DFT results

As measured, bulk Ba2YNbO6 (Fm-3m) has a band gap of 3.8 eV (powder, diffuse reflectance). At the DFT (PBE) level, the (110) surface of Ba2YNbO6 (Fm-3m) (12.0 Å film) shows a computed electronic band gap of 2.5 eV.

At the DFT (PBEsol) level, the (10-10) surface of Sn2CuAu (P-3m1) (7.5 Å film) shows a mean density of states in a window of roughly ±0.2 eV centred on EF of 0.566 states/eV per atom.

At the PBE0 level, Bi4Se5S (Pm) shows a computed electronic band gap of 1.4 eV.

At the DFT (PBE) level, the (1 0 0) surface of SnCdTl2Te4 (I-42m) (4.3 Å film) shows a conduction band minimum below the vacuum level of 4.5 eV.

At the SevenNet-l3i5 (machine-learned potential) level, a Ga_Nb center in WNbS3Te (P3m1) (1 in 4) (remark: doubtful: it includes the strain energy of another functional's geometry) shows a substitutional energy of 1.6 eV.

According to DFT (r2SCAN), the (0 1 0) surface of Sn2Ge2C (Cm) (5.9 Å film) (remark: doubtful: it includes the strain energy of another functional's geometry) has a surface formation energy of 0.4 J m-2.

Experiment gives Co (cubic close-packed (fcc), nanocrystalline, Fm-3m) an ordered moment of 1.8 μB (film, 21.6 nm, for Co, 300 K, SQUID magnetometry). According to revPBE, β-cobalt has a mean density of states in a window of roughly ±0.2 eV centred on EF of 1.119 states/eV per atom, an average Fermi velocity of 3.848 10⁵ m/s, a spin polarization P close to the Fermi level of -73.43 % and a maximum site-projected spin moment of 1.690 Bohr magnetons.

At the DFT (LDA) level, the (1 1 0) surface of face-centered cubic indium (9.8 Å film) shows a mean density of states in a window of roughly ±0.2 eV centred on EF of 0.579 states/eV per atom.

At the DFT (PBE) level, the (0 1 0) surface of NiFeB2 (Amm2) (5.8 Å film) shows a surface formation energy of 2.8 J m-2.

At the DFT (PBE) level, CsRbTl2Bi4O8 (C2) (remark: doubtful) shows a hole eff. mass (directional harmonic avg.) of 2.019 m_e.

According to MEAM (force field), Pd2Ni3 (C2/m) has an incompressibility of 187 GPa.

According to DFT (PBEsol), Br substituting for Se in a sheet of TiSSe (8.33% Br) (remark: doubtful) has an E_vac − EF of 5.3 eV.

At the DFT (r2SCAN) level, the (11-20) surface of Al3PAs2 (P3m1) (6.0 Å film) shows an average nearest-neighbour interatomic distance of 2.386 Å, a separation of the film's two opposite outermost atomic planes of 4.457 Å and a minimum atomic pair distance r_min of 2.316 Å.

According to DFT (r2SCAN), the (1 0 0) surface of RuTiO4 (P-421m) (7.0 Å film) has a surface formation energy of 1.5 J m-2.

According to DFT (r2SCAN), a sheet of SnPt2S2Se4 has a conduction band minimum below the vacuum level of 4.3 eV.

According to MACE-MPA-0 (machine-learned potential), the (0 1 0) surface of GaAl2As3 (Imm2) (6.1 Å film) has a surface formation energy of 0.7 J m-2.